(C6H10N2)Br2 (P-1): calculated and measured properties

Volume: calculated: r²SCAN+rVV10 10.43 Å³/atom; rVV10 10.68 Å³/atom; PET-MAD-S 1.6+D3(BJ) (machine-learned potential) 10.6 Å³/atom; DFT (LDA) 9.893 Å³/atom; r²SCAN+D3(BJ) 10.51 Å³/atom; HSE06+D3 10.8 Å³/atom | measured: 10.66 Å³/atom (100 K, diffraction)